vanadium(IV) oxide (C2/m) was studied in PBEsol, where its mean density of states in a window of roughly ±0.4 eV centred on E_F equals 0.504 states/eV per atom, its spin polarisation of the electronic states near the Fermi level equals 76.49 %, its G_H equals 70.13 GPa, its polycrystalline Young's modulus (Hill) equals 183.4 GPa, its largest on-site spin moment equals 1.084 μB and its ν_H equals 0.307.
Within SG4, a (11-20) slab of ZrHgS2 (zirconium mercury sulfide) (R-3m) (3.6 Å thin film) is found to have a VBM depth below vacuum of 5.72 eV.
Within PBEsol, Sr2SbBr (I41/amd) (remark: doubtful) is found to have a CBM effective mass of 0.36 mₑ.
ordered Nb2In0.5Ga0.5C (P-6m2) was studied in HSE12s, where its mean density of states in a window of roughly ±0.4 eV centred on E_F equals 0.347 states/eV per atom.
intermetallic IrPtNi2Al4 (I4mm) was studied in MACE-MPA-0 (machine-learned potential), where its lowest q = 0 optical phonon frequency ν_opt (minus sign if imaginary) equals 84.30 1/cm.
Within r2SCAN+D3(BJ), a freestanding sheet of ZnPS3 (P-1) (1-layer) is found to have a VBM depth below vacuum of 6.69 eV.
A sheet of TiBi (P4/nmm) (1 layer) was studied in r2SCAN (remark: doubtful: it includes the strain energy of another functional's geometry), where its enthalpy of formation equals -0.19 eV/atom.
A (11-20) slab of Hf2ZrNbN3 (hafnium zirconium niobium nitride) (R3m) (6.3 Å thin film) was studied in HSE06 (remark: doubtful: it includes the strain energy of another functional's geometry), where its surface energy per unit area equals 2.28 J/m^2.
Within HSE06, a (100) slab of TiVO4 (titanium vanadium oxide) (I41md) (9.7 Å thin film) (remark: doubtful: it includes the strain energy of another functional's geometry) is found to have a surface energy per unit area of 0.45 J/m^2.
Within PBEsol, intermetallic La3PdPt3Ga4 (Imm2) is found to have a B_0 of 102 GPa.
Within r2SCAN, a Se substitutional on O (Se_O) (site 3 of 4) in Ba2VO4 (barium vanadium oxide) (P21/c) (sublattice concentration 1/16) is found to have a unit-cell parameter a of 6.088 Å, a lattice parameter b of 7.998 Å, a unit cell dimension c of 11.98 Å, an average distance from the dopant site to its nearest neighbor of 2.317 Å and a change in cell volume per atom of 5.542 %.
A (100) slab of bismuth orthophosphate (Cmcm) (3.5 Å thin film) was studied in PBEsol, where its surface energy per unit area equals 0.41 J/m^2.
Within SOGGA, Ti5Pt3 (P63/mcm) is found to have a mean density of states in a window of roughly ±0.4 eV centred on E_F of 1.171 states/eV per atom.
Within r2SCAN, TiSb3P (Pm) is found to have a B_0 of 65 GPa.
Within HSE06+D3, tetradymite-type Sb2SeTe2 (R-3m) is found to have a calculated maximum gap around the Fermi energy of 0.331 eV and a calculated HOMO-LUMO energy gap ΔE_HL of 0.331 eV. In the lab, it shows a band gap of 0.34 eV (296 K, optical transmission).
Within HSE06, a neutral vacant Ga site (VGa) (site 2 of 2) in Ga2B3N5 (Cm) (30-atom host supercell, chemical potentials taken from the elemental phases) is found to have a ΔE_f of 5.29 eV.
A neutral Sb vacancy (site 1 of 2) in FrRbSb3 (Fmmm) (30-atom cell, from the pure elements) was studied in PBEsol, where its ΔE_f equals 1.14 eV.
A Li substitutional on Ag (LiAg) (site 1 of 3) in intermetallic Ba2Ag4Zn3Ga (C222) (sublattice concentration 1/12) was studied in r2SCAN, where its mean density of states in a window of roughly ±0.4 eV centred on E_F equals 0.503 states/eV per atom.
A (110) slab of intermetallic CoCu3Al (I4mm) (5.6 Å thin film) was studied in PBEsol, where its surface energy per unit area equals 1.74 J/m^2.
A (100) slab of SrRuIrSi2 (strontium ruthenium iridium silicide) (I-4m2) (8.3 Å thin film) was studied in PBEsol, where its surface energy per unit area equals 1.96 J/m^2.
ordered HfS1.5Se0.5 (Pm) was studied in r2SCAN+rVV10, where its m_h* (harmonic average over directions) equals 0.345 mₑ.
Within HSE06, intermetallic RbHg (P-1) is found to have an enthalpy of formation of -0.22 eV/atom.
A (110) slab of intermetallic Ti2Ru3Ni2Al3 (C2/m) (8.0 Å thin film) was studied in SCAN+rVV10, where its work function φ equals 4.58 eV.
TiWO5 (titanium tungsten oxide) (Cm) was studied in PBEsol, where its calculated E_g equals 0.99 eV.
Mn substituting for V in α-Sr2VO4 (I4/mmm) (1 in 5) was studied in r2SCAN, where its unit-cell parameter a equals 3.803 Å, its unit cell dimension c equals 12.62 Å, its average bond length at the dopant site (6 nearest neighbors) equals 1.909 Å and its change in cell volume per atom equals -0.195 %.
Within BEEF-vdW, an In substitutional on Si (InSi) (site 4 of 4) in Sn4Si4CGe7 (P1) (sublattice concentration 1/8) (remark: doubtful: it includes the strain energy of another functional's geometry) is found to have an energy of substitution of 0.40 eV.
A C substitutional on N (CN) (site 2 of 2) in Ga7N2P2As3 (P1) (sublattice concentration 1/4) was studied in HSE06, where its calculated maximum gap around the Fermi energy equals 0.771 eV and its calculated HOMO-LUMO energy gap ΔE_HL equals 0.000 eV.
Within HSE06, a (11-20) slab of LiTl2GaF6 (lithium thallium gallium fluoride) (P-3m1) (8.8 Å thin film) is found to have a calculated minimum direct energy gap of 6.082 eV.
Within r2SCAN, a neutral vacant Cl site (VCl) (site 2 of 2) in Cs2TaOCl5 (I4mm) (36-atom host supercell) is found to have an average nearest-neighbor outward relaxation at the defect site of 0.012 Å and a max. displacement of host atoms of 1.357 Å.
Within PBEsol, a (100) slab of intermetallic SrAg2Zn2 (P4/nmm) (4.5 Å thin film) is found to have a work function φ of 3.54 eV.
Within PBEsol, a (100) film of Fe4Pd4Ni5 (about 9 Å thick (on the ordered crystal's own axes), with Mn for the outermost Fe) is found to have a work function φ of 4.53 eV.
Within HSE06, zirconium(IV) oxide (C2/m) is found to have a shortest interatomic distance of 2.042 Å.